Calculated properties

r2SCANh gives BeCdSn₂P₄ [I4̄, tetragonal] a calculated minimum direct band gap of 1.71 eV, a calculated band gap in the presence of spin-orbit coupling of 1.65 eV, a theoretical density of 4.47 g/cm3 and a decomposition energy ΔE_d (compound minus competing phases) of 29 meV atom⁻¹.
HSE06+D3 gives KNdCdTe₃ [Cmcm, orthorhombic] (remark: 4f levels left out) a calculated minimum direct band gap of 2.08 eV and a calculated band gap in the presence of spin-orbit coupling of 1.63 eV.
hybrid DFT (HSE06) gives CaB2C4 [Amm2] a calculated minimum direct band gap of 0.33 eV.
As measured, YF3 (Pnma) has a density of 5.069 g/cm³ (orthorhombic YF3 type, X-ray density, X-ray diffraction). r2SCAN0 predicts that orthorhombic yttrium trifluoride [Pnma, orthorhombic] has a calculated minimum direct band gap of 11.65 eV, a theoretical density of 5.13 g/cm3 and a decomposition energy ΔE_d (compound minus competing phases) of -1101 meV atom⁻¹.
DFT (r2SCAN) predicts that ordered Hg₀.₂₅Zn₀.₇₅S [Pmn2₁, orthorhombic] has a calculated minimum direct band gap of 1.75 eV.
hybrid DFT (HSE06) predicts that Ag₂HgSiTe₄ [I4̄2m, tetragonal] has a calculated minimum direct band gap of 0.68 eV.
hybrid DFT (HSE06) gives rosiaite-type calcium metaantimonate a calculated minimum direct band gap of 5.10 eV.
hybrid DFT (HSE06) predicts that AlGeTe [R3̄m, rhombohedral] has a calculated minimum direct band gap of 1.20 eV and a calculated band gap in the presence of spin-orbit coupling of 1.13 eV.
Experimentally, MgSO4 (Cmcm) has a density of 2.96 g/cm³ (orthorhombic). HSEsol predicts that alpha-magnesium sulphate has a calculated minimum direct band gap of 7.95 eV, a theoretical density of 3.06 g/cm3 and a decomposition energy ΔE_d (compound minus competing phases) of -75 meV atom⁻¹.
hybrid DFT (HSE06) gives Mg₂Sn₃O₈ [P6₃mc, hexagonal] a calculated minimum direct band gap of 3.96 eV.
As measured, Ag2ZnSiS4 (monoclinic, Pc) has a band gap of 3.28 eV (direct). hybrid DFT (HSE06) predicts that Ag2ZnSiS4 [I-4] has a calculated minimum direct band gap of 2.98 eV.
hybrid DFT (HSE06) gives CdInSbTe [R3m] a calculated minimum direct band gap of 0.82 eV and a calculated band gap in the presence of spin-orbit coupling of 0.55 eV.
hybrid DFT (HSE06) gives Ba₅Ga₆O₁₄ [Cmc2₁, orthorhombic] a calculated minimum direct band gap of 4.66 eV, a calculated band gap in the presence of spin-orbit coupling of 4.54 eV, a theoretical density of 5.42 g/cm3 and a decomposition energy ΔE_d (compound minus competing phases) of 44 meV atom⁻¹.
hybrid DFT (HSE06) gives RbZnScSe3 [Cmcm] a calculated minimum direct band gap of 2.68 eV and a calculated band gap in the presence of spin-orbit coupling of 2.52 eV.
hybrid DFT (HSE06) gives (NO₂)₂(S₃O₁₀) [Cc, monoclinic] a calculated minimum direct band gap of 4.03 eV.
hybrid DFT (HSE06) gives ScInS3 [I41/amd] a calculated minimum direct band gap of 2.43 eV and a calculated band gap in the presence of spin-orbit coupling of 2.40 eV.
HSE06+D3 gives AgCuHgGeTe₄ [I4̄, tetragonal] a calculated minimum direct band gap of 0.41 eV, a calculated band gap in the presence of spin-orbit coupling of 0.16 eV, a theoretical density of 6.86 g/cm3 and a decomposition energy ΔE_d (compound minus competing phases) of 17 meV atom⁻¹.
hybrid DFT (HSE06) predicts that Rb2CrF8 [Pnma] has a calculated minimum direct band gap of 2.17 eV and a calculated band gap in the presence of spin-orbit coupling of 2.17 eV.
hybrid DFT (HSE06) predicts that dicalcium aluminate [Ima2, orthorhombic] has a calculated minimum direct band gap of 5.31 eV.
hybrid DFT (HSE06) gives MgB₂C₂ [Cmce, orthorhombic] a calculated minimum direct band gap of 2.00 eV.
hybrid DFT (HSE06) gives BiInS₂ [P2₁/m, monoclinic] a calculated minimum direct band gap of 0.25 eV, a theoretical density of 6.00 g/cm3 and a decomposition energy ΔE_d (compound minus competing phases) of 24 meV atom⁻¹.
hybrid DFT (HSE06) gives Ag₂HgSiTe₂S₂ [C2, monoclinic] a calculated minimum direct band gap of 1.30 eV and a calculated band gap in the presence of spin-orbit coupling of 1.14 eV.
hybrid DFT (HSE06) gives Ga₄GeSb₂Se [I4̄2m, tetragonal] a calculated minimum direct band gap of 0.66 eV and a calculated band gap in the presence of spin-orbit coupling of 0.46 eV.
hybrid DFT (HSE06) gives lead zirconium oxide [Amm2, orthorhombic] a calculated minimum direct band gap of 3.99 eV and a calculated band gap in the presence of spin-orbit coupling of 3.42 eV.
hybrid DFT (HSE06) predicts that UH₃CPO₅ [P1̄, triclinic] has a calculated minimum direct band gap of 4.67 eV.
hybrid DFT (HSE06) predicts that LaAsS [Pnma, orthorhombic] has a calculated minimum direct band gap of 0.62 eV.
hybrid DFT (HSE06) gives Mg₄Al₆O₁₂Te [I4̄3m, cubic] a calculated minimum direct band gap of 4.53 eV.
hybrid DFT (HSE06) predicts that Ag₂BeSnTe₄ [I4̄, tetragonal] has a calculated minimum direct band gap of 1.17 eV and a calculated band gap in the presence of spin-orbit coupling of 0.87 eV.
hybrid DFT (HSE06) predicts that TlPO4 [Cmcm] has a calculated minimum direct band gap of 2.97 eV and a calculated band gap in the presence of spin-orbit coupling of 2.56 eV.
DFT (r2SCAN) predicts that sillenite Bi₁₂CoO₂₀ has a calculated minimum direct band gap of 1.33 eV.
As measured, Mn2SiO4 (Pnma) has a density of 4.043 g/cm³ (tephroite). hybrid DFT (HSE06) predicts that manganese(II) orthosilicate [Pnma, orthorhombic] has a calculated minimum direct band gap of 3.78 eV, a theoretical density of 4.13 g/cm3 and a decomposition energy ΔE_d (compound minus competing phases) of -25 meV atom⁻¹.
In experiments on BaAg2GeS4 (I-42m), the band gap is 2.02 eV (powder, UV-Vis-NIR diffuse reflectance) and the density is 4.93 g/cm³ (tetragonal, calculated from X-ray cell). HSE06+D3 predicts that BaAg2GeS4 [I-42m] has a calculated minimum direct band gap of 2.02 eV, a calculated band gap in the presence of spin-orbit coupling of 1.67 eV, a theoretical density of 5.10 g/cm3 and a decomposition energy ΔE_d (compound minus competing phases) of -49 meV atom⁻¹.